First-principles data

crystal & symmetry & case & method & result & measured \\
\hline
CdKSb & P4/nmm, no. 129 & $\mathrm{Te_{Sb}}$ defect, 1/8 substitution & DFT (r2SCAN) & unit-cell parameter a 4.931 Å; c-axis length 8.089 Å; average bond length at the dopant site (4 nearest neighbors) 3.143 Å; atomic volume change ΔΩ/Ω$_{0}$ 1.936 % & - \\
ordered InP$_{0.5}$As$_{0.5}$ & P3m1, no. 156 & $\mathrm{Se_{As}}$ defect (site 2 of 3), 1/9 substitution & DFT (LDA) & unit-cell parameter a 4.221 Å; c-axis length 20.51 Å; average bond length at the dopant site (4 nearest neighbors) 2.703 Å; atomic volume change ΔΩ/Ω$_{0}$ 1.047 % & - \\
orthorhombic SiS2 & Ibam & - & PBE+D3(BJ) & unit-cell parameter a 5.391 Å; cell parameter along the b axis 9.545 Å; c-axis length 5.520 Å & a = 5.564 Å (structure determination, on the paper's own axes) \\
CHf$_{2}$N$_{3}$Zr$_{2}$ & R3m, no. 160 & - & DFT (PBEsol) & unit-cell parameter a 3.222 Å; c-axis length 31.53 Å & - \\
sodium carbide & I4$_{1}$/acd, no. 142 & - & DFT (PBEsol) & unit-cell parameter a 6.718 Å; c-axis length 12.50 Å; density ρ 1.649 g/cc; average nearest-neighbor distance ⟨d$_{NN}$⟩ 1.927 Å; shortest interatomic distance 1.262 Å & a = 6.778, c = 12.74 Å (298 K, powder X-ray diffraction), density 1.575 g/cm³ (tetragonal) \\
O$_{2}$PbSn & Imma, no. 74 & $\mathrm{Al_{Sn}}$ defect, doped with 25% aluminum & rev-vdW-DF2 & unit-cell parameter a 5.467 Å; cell parameter along the b axis 5.551 Å; c-axis length 9.862 Å; average bond length at the dopant site (4 nearest neighbors) 1.854 Å; atomic volume change ΔΩ/Ω$_{0}$ -3.075 % & - \\
ordered In$_{0.75}$Ga$_{0.25}$P & Amm2, no. 38 & - & DFT (PBEsol) & unit-cell parameter a 4.078 Å; cell parameter along the b axis 8.162 Å; c-axis length 11.55 Å & - \\
AlAsIn$_{2}$N$_{2}$ & Pm, no. 6 & $\mathrm{Cd_{Al}}$ defect (site 1 of 2), 1/4 substitution & DFT (PBEsol) & unit-cell parameter a 6.529 Å; cell parameter along the b axis 3.517 Å; c-axis length 9.039 Å; average bond length at the dopant site (3 nearest neighbors) 2.309 Å; atomic volume change ΔΩ/Ω$_{0}$ 2.174 % & - \\
Sn2PtSSe5 & P3m1 & - & rev-vdW-DF2 & unit-cell parameter a 3.797 Å; c-axis length 17.16 Å & - \\
B$_{2}$NbTi & Amm2, no. 38 & - & DFT (r2SCAN) & unit-cell parameter a 3.094 Å; cell parameter along the b axis 3.288 Å; c-axis length 8.646 Å & - \\
MnO$_{8}$Ti$_{3}$ & P6$_{3}$mc, no. 186 & - & DFT (PBE) & unit-cell parameter a 5.934 Å; c-axis length 8.832 Å & - \\
FeNi & R$\bar{3}$m, no. 166 & - & DFT (PBEsol) & unit-cell parameter a 2.474 Å; c-axis length 12.20 Å; density ρ 8.823 g/cc; average nearest-neighbor distance ⟨d$_{NN}$⟩ 2.474 Å; shortest interatomic distance 2.474 Å & FeNi (tetrataenite, P4/mmm): density 8.275 g/cm³ (calculated from cell) \\
wurtzite gallium arsenide & P6$_{3}$mc, no. 186 & $\mathrm{Be_{Ga}}$ defect, 1/18 substitution & DFT (PBEsol) & unit-cell parameter a 3.980 Å; c-axis length 6.592 Å; average bond length at the dopant site (4 nearest neighbors) 2.276 Å; atomic volume change ΔΩ/Ω$_{0}$ -1.744 % & - \\
magnesium orthosilicate & P$\bar{3}$m1, no. 164 & $\mathrm{Cl_{O}}$ defect (site 2 of 2), 1/24 substitution & DFT (PBEsol) & unit-cell parameter a 6.031 Å; c-axis length 4.819 Å; mean distance between the dopant and the closest atom 2.345 Å; atomic volume change ΔΩ/Ω$_{0}$ 3.485 % & - \\
NbSSe & P$\bar{6}$m2, no. 187 & - & PBE+D3(BJ) & unit-cell parameter a 3.361 Å; c-axis length 23.80 Å & - \\
Zn2SnGeO6 & R3 & - & DFT (PBE) & unit-cell parameter a 5.222 Å; c-axis length 13.77 Å & - \\